Computed values

Q: What does DFT-r2SCAN give for rocksalt ZrO (space group Fm-3m)?
A: The volume is 12.0 Å³/atom.
In experiments on it, the volume is 12.33 Å³/atom (diffraction).

Q: What does r2SCAN+rVV10 give for BaThSnO (space group P4/nmm)?
A: The bulk modulus is 56 GPa.

Q: What does DFT-r2SCAN give for NaMg2Zr5N4 (space group P-3m1)?
A: The share of the equilibrium shape on its main form of face is 56 %, the elongation of the equilibrium shape is 1, the sphericity of the equilibrium shape is 0.75 and the formation energy of a 5 nm particle is -1.140 eV per atom.

Q: What does DFT-r2SCAN give for BaB6O10 (space group P213) (remark: with most of the surface rearranged)?
A: The mean surface energy of the equilibrium shape is 0.61 J/m², the share of the equilibrium shape on its main form of face is 88 %, the flatness of the equilibrium shape is 1, the elongation of the equilibrium shape is 1, the sphericity of the equilibrium shape is 0.93 and the formation energy of a 5 nm particle is -2.624 eV per atom.

Task: estimate the r2SCAN+rVV10 result for ordered CdSe₀.₈S₀.₂ (space group P3m1).
Answer: formation energy -0.73 eV/atom

Task: estimate the the study of doping limits (r2SCAN, against HSE06's band edges) result for Cd2OSe (space group I-42d).
Answer: n-type doping limit below the conduction-band bottom -1.77 eV, p-type doping limit above the valence-band top 0.23 eV and lower doping limit -1.77 eV

Task: estimate the the study of a defect in HSE06 (with r2SCAN's lattice and size correction) result for the point defect Ge_Al in LaY₃Al₄O₁₂ (lanthanum yttrium aluminum oxide) (space group Pm).
Answer: defect's donor level by HSE06, below the conduction-band bottom 1.74 eV, defect's acceptor level by HSE06, above the valence-band top 5.17 eV and defect's deepest level by HSE06, from the nearer band edge 1.74 eV

Task: estimate the DFT-r2SCAN result for CaMg₂AsP (space group P2/c).
Answer: net magnetic moment 0.00 μB/atom

Q: What does DFT-r2SCAN give for W₂Ge (tungsten germanide) (space group P4/nmm)?
A: The net magnetic moment is 0.00 μB/atom.

Q: What does DFT-r2SCAN give for Ba4Zr4O11 (space group P4/mmm)?
A: The formation energy is -3.44 eV/atom.

Q: What does DFT-r2SCAN give for Ca₉As₂Se₆ (space group P-31m)?
A: The density is 3.39 g/cm³, the energy above competing phases is 59 meV/atom and the cohesive energy is 4.32 eV/atom.

Task: estimate the r2SCAN+rVV10 result for Pb₂Bi₂Te₅ (lead bismuth telluride) (space group P-3m1).
Answer: net magnetic moment 0.00 μB/atom

Task: estimate the DFT-r2SCAN result for the (311) surface of CeHf2O6 (space group Pbcn).
Answer: ionization energy 6.83 eV

Task: estimate the DFT-r2SCAN result for RbK₂In₃O₆ (rubidium potassium indium oxide) (space group P-3m1).
Answer: volume 14.8 Å³/atom

Task: estimate the DFT-r2SCAN result for Zr₃Al₂O (zirconium aluminum oxide) (space group P4₁32).
Answer: energy of the cheapest swap of two unlike atoms 2.97 eV

Task: estimate the r2SCAN+rVV10 result for NaOH·H₂O (space group P-1).
Answer: net magnetic moment 0.00 μB/atom

Task: estimate the r2SCAN+rVV10 result for Sn₃O₄F₄ (space group Pbcn).
Answer: formation energy -2.25 eV/atom

Task: estimate the DFT-r2SCAN result for LiPd intermetallic (space group Pnma).
Answer: formation energy -0.33 eV/atom

Task: estimate the DFT-r2SCAN result for ZnTiGeO₅ (space group Cc) (ISPIN = 1).
Answer: formation energy -2.31 eV/atom

Task: estimate the the study of a defect (r2SCAN, against HSE06's band edges, with one trapped carrier's self-interaction removed) result for the point defect Be_Al in YAl₂N₃ (yttrium aluminum nitride) (space group Cmc2₁).
Answer: dopant's formation energy in mid-gap 1.57 eV

Task: estimate the DD-r2SCANH with spin-orbit coupling result for InNbO₃ (indium niobium oxide) (space group R-3).
Answer: excess of the least direct gap over the band gap by DD-r2SCANH 0.54 eV

Task: estimate the DFT-HSE06 result for PdGe64 (space group R-3m).
Answer: computed band gap with spin-orbit coupling 0.35 eV

Task: estimate the r2SCAN+rVV10 result for the (010) face of CuGaCOCl₄ (space group P-1) (remark: perhaps lowered by a distortion).
Answer: surface energy 0.10 J/m2

Q: What does DFT-r2SCAN give for Re₃N (rhenium nitride) (space group P-6m2)?
A: The density is 19.46 g/cm³, the cohesive energy is 6.96 eV/atom and the states at Fermi level is 0.418 per eV per atom.